monoclinic Sn5GeN8 (Pm)
functional: PBE
remark: doubtful: it includes the strain energy of another functional's geometry
ΔH_mix relative to Sn3N4 (P63/m) and Ge3N4 (P63/m): 24.70 meV per atom

GeSi9 (Cm)
functional: GFN1-xTB (tight binding)
calculated widest gap in the density of states around EF: 0.482 eV
calculated energy separation between the highest filled and lowest empty states: 0.482 eV

ZB indium(III) phosphide, (110)-oriented surface, slab thickness = 6.2 Å
functional: LDA
ionization energy: 5.36 eV
observed: ionisation energy = 5.69 eV ((110) face, photothreshold)

Al2GaP2As (Imm2)
functional: PET-OMat-S (machine-learned potential)
cell volume per atom: 21.7 A^3/atom

NbWMoC3 (Amm2), (010) surface, 4.4 Å film
functional: PBEsol
density of states within about 0.2 eV of the Fermi energy: 0.677 states/eV per atom

MgGa2O4 (I41/amd), Cu substituting for Mg, 1 in 4
functional: PBE+U
total magnetic moment per cell: 1 μB
largest local spin magnetic moment μ_spin: 0.552 μB

tetragonal NbRuSr2O6 (I4/m), (100)-oriented surface, slab thickness = 5.6 Å
functional: PBEsol
remark: doubtful
E_vac − EF: 3.63 eV

monoclinic SnGe4SeTe4 (Cm)
functional: rev-vdW-DF2
lattice parameter along the a axis: 7.305 Å
lattice parameter b: 4.217 Å
cell parameter along the c axis: 18.13 Å

rhombohedral Zn4CdMgO6 (R3)
functional: PBE
cell volume per atom: 13.0 A^3/atom

rhombohedral graphite (carbon) (R-3m), 2D slab, 3-layer stack
functional: r2SCAN
remark: doubtful
E_vac − EF: 4.35 eV
observed: C (graphene, P63/mmc): work function = 4.6 eV (monolayer)

monoclinic Ge5SiN8 (Pm), neutral vacancy on the N sublattice (VN) (site 3 of 8), 28-atom supercell, elemental reference states
functional: MACE-MPA-0 (machine-learned potential)
ΔEf: 2.00 eV

cubic PbZrBa2O6 (Fm-3m), Sr atom occupying a Ba lattice site (SrBa), 1 in every 8 substituted
functional: vdW-DF-C09
remark: doubtful: it includes the strain energy of another functional's geometry
substitutional energy: 0.48 eV